Calculated properties

Crystal	Symmetry	measured	Functional	Result
Y-124 (Y124)	-	-	DFT-PBEsol	isotropic shear modulus 47.1 GPa; isotropic Young's modulus 125 GPa; isotropic Poisson's ratio 0.329; elastic constant C11 278 GPa; elastic constant C12 86.4 GPa; elastic constant C13 116 GPa
B1 potassium bromide	-	shear modulus 7.86 GPa (NaCl structure, polycrystal, 298 K, Voigt-Reuss-Hill average of single-crystal constants, from single-crystal elastic constants), Young's modulus 27 GPa, Poisson's ratio 0.3 (rocksalt), C11 40.9 GPa (3 K, ultrasonic pulse-echo overlap), C12 5.8 GPa (cubic, single crystal, 298 K)	SCAN	isotropic shear modulus 8.97 GPa; isotropic Young's modulus 22.9 GPa; isotropic Poisson's ratio 0.273; elastic constant C11 41.3 GPa; elastic constant C12 4.5 GPa; elastic constant C13 4.5 GPa
chalcopyrite copper gallium telluride	-	-	vdW-DF3-opt2	volume 27.6 Å³ per atom
Pd2HfGa	Fm-3m	-	MS2	net magnetic moment 0.00 μB per atom